Simulation summary

## Sn₂Ba₃As₄ (space group P2₁/c), uniaxial [001] strain of +2.4%
DFT-LDA results
cell length a: 7.898 Å
cell length b: 19.45 Å
unit-cell edge length c: 8.053 Å
calculated density: 5.500 g/cc
mean nearest-neighbor separation: 2.829 Å
shortest Sn–X distance (X in the first shell): 2.586 Å
experiment: Sn2Ba3As4 (P21/c): a = 8.066, b = 19.861, c = 7.931 Å (X-ray diffraction, on the paper's own axes)

## Ge₂N₂O (space group Cmc2₁), +1.5% equibiaxial strain in (001)
GGA-PBE results
computed VBM–CBM gap: 2.3 eV

## gamma-tin nitride
r²SCAN results
volume per atom: 13 Å3/atom

## MgZnSe2 (space group P3m1)
GGA-PBEsol results
computed VBM–CBM gap: 1.5 eV

## SnV₆Sb (space group Pm3̄), +1% equibiaxial strain in (110)
GGA-PBE results
volume per atom: 15 Å3/atom

## hcp Cd (space group P63/mmc), at 4 GPa
PET-OMat-S (machine-learned potential) results
lowest zone-center optical phonon frequency (negative if imaginary): 67.17 cm-1

## Sn₂FeNaO₆ (space group C2/c), +0.8% equibiaxial strain in (001)
GGA-PBEsol results
remark: not the ground state
volume per atom: 14 Å3/atom

## Fe₂Y (space group P6₃/mmc), in the ferromagnetic phase
r²SCAN results
remark: doubtful
volume per atom: 17 Å3/atom

## PbCaRuO4 (space group I4mm)
GGA-PBE results
mean density of states in a window of roughly ±0.2 eV centred on EF: 0.463 states/eV per atom

## MoTe2, sheet
HSEsol results
CBM depth below vacuum: 3.6 eV

## HfLa₂SrO₆ (space group P2₁/c)
DFT-LDA results
volume per atom: 15 Å3/atom

## Ni₃Pt₅ (space group Cmm2), +2% equibiaxial strain in (100), other strain components zero
DFT-LDA results
mean density of states in a window of roughly ±0.2 eV centred on EF: 1.858 states/eV per atom
electron spin polarization in an energy window around EF: -46.65 %
maximum atom-resolved spin moment: 0.783 Bohr magnetons

## Ag3Sn (space group Pm-3m)
GGA-PBE results
volume per atom: 19 Å3/atom
experiment: Ag3Sn (Pmmn): volume 18.49 Å³/atom (diffraction)

## titanium dioxide (anatase)
PBE0 results
computed VBM–CBM gap: 4.3 eV
experiment: band gap 3.2 eV (anatase, bulk value)

## PtZrS₄ (space group P2/m)
PBE+D3(BJ) results
shortest Pt–X distance (X in the first shell): 2.422 Å
maximum first-shell Pt–neighbour separation r_max: 2.447 Å

## ordered Ge₀.₂₅Si₀.₇₅C (space group Cm)
GGA-PBE results
shortest C–X distance (X in the first shell): 1.522 Å
maximum first-shell C–neighbour separation r_max: 1.925 Å

## inverse spinel iron(II,III) oxide
optB86b-vdW results
magnetic moment: 0.6 Bohr magnetons per atom
experiment: saturation moment per atom 0.6 μB (spinel, from saturation magnetisation)

## Ga₃PAs₂ (space group Cc), +0.75% equibiaxial strain in (010)
PET-OMat-S+D3(BJ) (machine-learned potential) results
volume per atom: 22 Å3/atom

## PtVTe₄ (space group P2/m), +1% equibiaxial strain in (001)
PBE+D3(BJ) results
maximum first-shell V–neighbour separation r_max: 2.720 Å
perpendicular strain ε⊥ along the (001) normal: -1.062 %

## thallium lead iodide (TlPbI₃) (space group Pm3̄m)
PET-OMAD-S (machine-learned potential) results
lowest zone-center optical phonon frequency (negative if imaginary): -45.29 cm-1

## ScY₂BN₄ (space group Pmm2)
PET-OMat-S (machine-learned potential) results
heat of formation: -0.9 eV atom⁻¹

## tungsten trisulfide (WS₃) (space group Pm3̄m), P = 4 GPa
PET-OMat-S (machine-learned potential) results
volume per atom: 25 Å3/atom

## Ta₂ScYO₈ (space group C2)
MACE-MPA-0 (machine-learned potential) results
volume per atom: 12 Å3/atom

## ordered Ga₀.₅Al₀.₅Sb (space group R3m)
DFT-LDA results
second-order elastic constant C33: 112.3 GPa
second-order elastic constant C44: 29.49 GPa
ν_VRH: 0.253
empirically estimated Vickers hardness: 5.026 GPa
polycrystalline P-wave velocity: 4.474 km s⁻¹
polycrystalline shear wave velocity: 2.573 km s⁻¹
experiment: Ga0.5Al0.5Sb (alloy, F-43m): Knoop hardness 3.29 GPa (polycrystal)

## HfSnSi₂O₈ (space group Cmmm)
r²SCAN results
remark: without LO-TO splitting
highest-frequency Γ mode without LO–TO splitting: 872 cm-1

## Al₃Ga₂Sc₂N₇ (space group Cm)
PET-OMAD-S (machine-learned potential) results
heat of formation: -1.2 eV atom⁻¹

## NbLiF₃ (space group R3̄)
GGA-PBEsol results
heat of formation: -2.6 eV atom⁻¹

## Al₄Ge (space group R3̄m)
DFT-LDA results
heat of formation: 0.3 eV atom⁻¹

## Pd (space group Cmcm)
GGA-PBE results
remark: doubtful: it includes the strain energy of another functional's geometry
energy relative to fcc: 142.8 meV/atom

## HfO2 (space group P42/nmc), -1.2% biaxial strain in the (001) plane
GGA-PBEsol results
cell length a: 3.528 Å
unit-cell edge length c: 5.170 Å
calculated density: 10.87 g/cc
mean nearest-neighbor separation: 2.064 Å
shortest O–X distance (X in the first shell): 2.064 Å
maximum first-shell O–neighbour separation r_max: 2.585 Å
experiment: unstrained HfO2 (tetragonal, P42/nmc): density 10 g/cm³ (high-temperature form)

## ZnMg₅O₆ (space group C2/m)
GGA-PBE results
cell length a: 9.994 Å
cell length b: 3.016 Å
unit-cell edge length c: 8.522 Å
calculated density: 4.043 g/cc
mean nearest-neighbor separation: 2.119 Å
lattice angle β of the conventional cell: 115.2 degrees

## SnSi₃CGe₃ (space group R3m)
GFN1-xTB (tight binding) results
G_Hill: 26.73 GPa
Young's modulus (Voigt–Reuss–Hill average): 73.02 GPa
second-order elastic constant C11: 132.0 GPa
second-order elastic constant C12: 61.86 GPa
second-order elastic constant C13: 73.24 GPa
second-order elastic constant C33: 138.0 GPa